the K-Au-Sn compound KAu4Sn6 [#70] was studied in r2SCAN, where its bulk modulus equals 63 GPa.
Within r2SCANh, Ba8Pt8Te8SO47 [#1] is found to have a net magnetic moment of 0.00 μB/atom.
the lanthanum silver silicide LaAgSi2 [#63] was studied in r2SCAN, where its formation energy equals -0.58 eV/atom.
PbIn4Te7 [Pmn21] was studied in HSE06, where its calculated band gap equals 2.08 eV.
B_Si in SiSeS [#14] was studied in the study of a defect (r2SCAN+rVV10, against HSE06's band edges), where its defect's formation energy in mid-gap, under the growth that favours it equals 0.44 eV.
L12 FePt3 [Pm-3m] was studied in PBEsol, where its volume equals 14.3 Å³/atom. Experiment gives it a volume of 14.42 Å³/atom (diffraction).
The (10-10) surface of Ni6ZnGa8 [R-3] (no spin) was studied in r2SCAN, where its work function equals 4.79 eV.
Within the study of adsorption in BEEF-vdW (on RPBE's structures), the (0 0 1) surface of strontium aluminum silicide Sr3Al3Si2 [#63] (slab: large) is found to have a spread of the adsorption energy of Cl over BEEF-vdW's ensemble of 0.28 eV.
Within HSEsol, PbSn3Te4 [R3m] (no spin) is found to have a calculated least direct gap of 0.28 eV and a density of 6.99 g/cm³.
the pyrochlore thallium iridate (2 1 1) surface was studied in r2SCAN, where its surface energy equals 1.34 J/m2.
Within r2SCAN, the barium cadmium arsenide Ba2CdAs2 [#36] is found to have a density of 5.42 g/cm³, an energy above competing phases of -70 meV/atom and a cohesive energy of 3.34 eV/atom.
Within HSE06, langasite-type barium niobium gallium silicate is found to have a volume of 14.3 Å³/atom.
Within r2SCAN, the Mg-Pt compound Mg13Pt2 [#2] is found to have a density of 3.72 g/cm³, an energy above competing phases of 42 meV/atom, a cohesive energy of 2.53 eV/atom and a states at Fermi level of 0.34 per eV per atom.
A neutral O vacancy in Ba4InSbO8 [Cmmm] (O-rich) was studied in r2SCAN, where its formation energy equals 4.21 eV.
Within r2SCAN, the (010) surface of Mg4GeN4 [P-1] is found to have a surface energy of 1.68 J/m2.
The (1 1 0) surface of Ni-Au-Al compound Ni2AuAl [#123] (NSP calculation) was studied in r2SCAN, where its surface energy equals 1.57 J/m2.